Computed values

r2SCAN+rVV10 predicts that LaPd3 in I4/mmm has a volume of 18.5 Å³ per atom. Measurements on LaPd3 (Pm-3m) find a volume of 18.98 Å³/atom (diffraction). r²SCAN gives LuAgSe2 in P212121 a volume of 23.9 Å³ per atom. HSE06 gives LiHf2N3 in Cmce a net magnetic moment of 0.00 μB per atom. r²SCAN gives Lu7HfCu8Si8 in P-3m1 a formation energy of -0.66 eV per atom. r²SCAN gives CaNbO4H in Pc a static dielectric constant of 30.6. r²SCAN predicts that Ti2HgSrO6 in R3 has a formation energy of -2.76 eV per atom. a learned potential, on a structure that the potential relaxed and DFT didn't gives Pb3CO5 in Pnma a volume by a learned potential, on a structure that it relaxed and DFT didn't of 15.63 Å³ per atom, a formation energy by a learned potential, on a structure that it relaxed and DFT didn't of -1.329 eV per atom and an energy above rivals by a learned potential, on a structure that it relaxed and DFT didn't of 8 meV per atom. r2SCAN+rVV10 predicts that CrAgRbO4 in Cmcm has a volume of 15.8 Å³ per atom. PBEsol predicts that RhIrGa2 in Fm-3m has a net magnetic moment of 0.00 μB per atom. HSE06 gives TiLi3KSe4 in P-43m a theoretical least direct gap of 3.55 eV. an optimally tuned hybrid with spin-orbit coupling gives ZnBa2TeO6 in Fm-3m a theoretical band gap of 3.32 eV. Measurements on ZnBa2TeO6 (12-layer polytype, R-3m) find a band gap of 3.52 eV (powder, UV-visible absorption). r2SCAN+D4 predicts that beta-CuI in P-3m1 has a density of 5.96 g/cm³ and an energy above competing phases of 18 meV/atom. When CuI (marshite, F-43m) is measured, the density is 5.63 g/cm³. r2SCAN, of the electrons alone, at long wavelengths predicts that AuRbBr3 in C2/m has a birefringence of 1.885 and a refractive index of 3.143. r2SCAN+rVV10 predicts that PaBiO4 in R-3m has a formation energy of -2.92 eV per atom. a fit to the RPA's screening (on r2SCAN's bands) gives RbGeH3 in P21/m an inverse range of the screening of 1.12 Å⁻¹. r²SCAN predicts that ordered Hf0.5Zr0.5OSe in P4mm has a net magnetic moment of 0.00 μB per atom.